{"compound": "Cs11Sb3O13", "space_group": "P1", "method": "HSE06", "calculated band-gap energy [eV]": 2.16}
{"compound": "magnesium gallate", "space_group": "P-3m1", "method": "r2SCAN+rVV10", "calculated band-gap energy [eV]": 1.91}
{"compound": "chalcopyrite cadmium silicon arsenide", "lab value": "band gap = 1.6 eV", "method": "HSE06 with spin-orbit coupling", "calculated band-gap energy [eV]": 1.38}
{"compound": "Rb6SbTe5O11F7", "space_group": "P-1", "method": "HSE06", "calculated band-gap energy [eV]": 4.90}
{"compound": "LiZn6RuMo16O56", "space_group": "P1", "method": "r2SCAN", "calculated band-gap energy [eV]": 0.83}
{"compound": "SnCaN2", "space_group": "I-42d", "lab value": "SnCaN2 (R-3m): band gap = 2.3 eV (UV-vis diffuse reflectance)", "method": "r2SCAN+rVV10", "calculated band-gap energy [eV]": 1.68}
{"compound": "Be3Nb", "space_group": "P6_3/mmc", "method": "r2SCAN", "calculated band-gap energy [eV]": 0.00}
{"compound": "Cs4BeGa3Ti3O16As", "space_group": "P1", "method": "HSE06", "calculated band-gap energy [eV]": 5.46}
{"compound": "CrSn2O12P2", "space_group": "P-1", "method": "HSE06", "calculated band-gap energy [eV]": 3.61}
{"compound": "ordered Mg0.5Hg0.5S", "space_group": "I-42d", "method": "HSE06", "calculated band-gap energy [eV]": 2.26}
{"compound": "Zr3Cu4Sn4", "space_group": "I-42m", "method": "HSE06", "calculated band-gap energy [eV]": 0.00}
{"compound": "Mg6NbSb2N9", "space_group": "C2/m", "method": "r2SCAN+rVV10", "calculated band-gap energy [eV]": 1.99}
{"compound": "TaCeBaKO6", "space_group": "F-43m", "method": "r2SCANh", "calculated band-gap energy [eV]": 3.40}
{"compound": "Li3SiTe3", "space_group": "P-3", "method": "r2SCAN+rVV10", "calculated band-gap energy [eV]": 1.64}
{"compound": "La2AlRuO6", "space_group": "P21/c", "method": "r2SCAN", "calculated band-gap energy [eV]": 0.00}
{"compound": "YLa3O5Te", "space_group": "P3m1", "method": "r2SCAN", "calculated band-gap energy [eV]": 1.38}